Computed values

Task: estimate the PBEsol result for CaCu4SbAs (Cmmm).
Answer: cell volume per atom 16.4 Å^3/atom

Q: What does CHGNet 0.3.0 (machine-learned potential) give for Sn6S5 (C2/m, No. 12) (uniaxial [001] strain of +0.8%) (remark: doubtful: it relaxed to a cell whose proportions differ from the given one's by over 8%)?
A: The cell volume per atom is 26.0 Å^3/atom.

Task: estimate the HSE06 result for M-type TaLuO4 (C2/c, No. 15) (+2% isotropic strain within the (100) plane).
Answer: cell volume per atom 12.3 Å^3/atom
When unstrained TaLuO4 (P2/c) is measured, the volume is 11.92 Å³/atom (diffraction).

Task: estimate the r2SCAN result for UFe4Al (F-43m) (remark: doubtful).
Answer: cell volume per atom 14.6 Å^3/atom

Q: What does PET-OMat-S (machine-learned potential) give for Sn4Ag2Pd (R-3m, No. 166)?
A: The cell volume per atom is 24.1 Å^3/atom.

Task: estimate the HSE06 result for RhCoRu2Ni2 (Cm) (remark: doubtful).
Answer: cell volume per atom 12.8 Å^3/atom

Q: What does MACE-MPA-0 (machine-learned potential) give for SnGa2NiAg2La3 (Cm, No. 8)?
A: The cell volume per atom is 23.5 Å^3/atom.

Q: What does r2SCAN give for ZnPt2Cr (P4/mmm, No. 123)?
A: The cell volume per atom is 14.3 Å^3/atom.

Task: estimate the PBEsol result for RaSrBiSbO6 (F-43m).
Answer: cell volume per atom 15.6 Å^3/atom

Task: estimate the r2SCAN result for ThCr2Si2-type Rh2BaAs2 (uniaxial [001] strain of -1%).
Answer: cell volume per atom 21.3 Å^3/atom

Q: What does r2SCAN give for Rb3KCu2Sb2 (Pm)?
A: The cell volume per atom is 35.4 Å^3/atom.

Task: estimate the PBEsol result for W6Mo2Nb2Ta (Cm, No. 8) (-2% isotropic strain within the (100) plane).
Answer: cell volume per atom 15.7 Å^3/atom

Q: What does HSE06+D3 give for In2Zn2S5 (R3m, No. 160) (-2.25% isotropic strain within the (11-20) plane)?
A: The cell volume per atom is 21.3 Å^3/atom.
As measured, unstrained In2Zn2S5 (R3m) has a volume of 22.00 Å³/atom (diffraction).

Q: What does PBEsol give for BaSr2Sc4O9 (R-3m)?
A: The cell volume per atom is 13.9 Å^3/atom.

Q: What does SevenNet-0 (machine-learned potential) give for beta-CuRbC2?
A: The cell volume per atom is 25.5 Å^3/atom.
In experiments on CuRbC2 (P4/mmm), the volume is 24.47 Å³/atom (diffraction).

Q: What does PBEsol give for Cu2La2S5 (P42/m, No. 84)?
A: The cell volume per atom is 21.3 Å^3/atom.

Task: estimate the PBEsol result for Al2Pd5 (C2/c, No. 15).
Answer: cell volume per atom 14.3 Å^3/atom

Q: What does PET-OMAD-S+D3(BJ) (machine-learned potential) give for C6H6N4O2 (P-1, No. 2) (+3% isotropic strain within the (001) plane)?
A: The cell volume per atom is 9.1 Å^3/atom.
In experiments on unstrained C6H6N4O2 (P-1), the volume is 9.31 Å³/atom (153 K, diffraction).

Task: estimate the PBEsol result for ZnPtHfMg (P42/mmc, No. 131).
Answer: cell volume per atom 16.8 Å^3/atom

Q: What does PET-OMAD-S+D3(BJ) (machine-learned potential) give for C2H12B2N2 (P21/c, No. 14)?
A: The cell volume per atom is 6.9 Å^3/atom.
As measured, it has a volume of 7.55 Å³/atom (100 K, diffraction).

Q: What does mBEEF give for SnGeSeTe (R3m, No. 160) (+1% isotropic strain within the (10-10) plane)?
A: The cell volume per atom is 27.7 Å^3/atom.

Task: estimate the SOGGA result for ZnHg5S2Te4 (P3m1, No. 156).
Answer: cell volume per atom 29.9 Å^3/atom

Q: What does rVV10 give for As4SeS2 (R-3m, No. 166)?
A: The cell volume per atom is 22.5 Å^3/atom.

Q: What does r2SCAN give for CdKFBrCl (Pm, No. 6) (Pm ordering, 43% unlike pairs)?
A: The cell volume per atom is 27.2 Å^3/atom.

Task: estimate the rVV10 result for C8O4Se2 (Pca21, No. 29).
Answer: cell volume per atom 14.9 Å^3/atom
When C8O4Se2 (Pnnm) is measured, the volume is 15.39 Å³/atom (diffraction).

Task: estimate the PET-OMAD-S (machine-learned potential) result for Ca4Cs4AsPSb2 (Aem2, No. 39).
Answer: cell volume per atom 38.3 Å^3/atom

Q: What does r2SCAN+D3(BJ)-ATM give for Ge2H8NO2P (P21/c)?
A: The cell volume per atom is 12.0 Å^3/atom.

Task: estimate the r2SCAN result for Ga4HgAs4S (R3m, No. 160) (-1.2% isotropic strain within the (10-10) plane).
Answer: cell volume per atom 22.9 Å^3/atom

Task: estimate the r2SCAN result for CuScCsF6 (P312, No. 149).
Answer: cell volume per atom 18.5 Å^3/atom

Q: What does PBEsol give for HgV (P21/m, No. 11)?
A: The cell volume per atom is 17.2 Å^3/atom.

Q: What does r2SCAN give for BaLa2Nb2O9 (I4/mmm) (-0.5% uniaxial strain along [100])?
A: The cell volume per atom is 14.2 Å^3/atom.

Task: estimate the HSE12s result for CoFe3Hf4 (P4/mmm, No. 123) (remark: doubtful).
Answer: cell volume per atom 17.7 Å^3/atom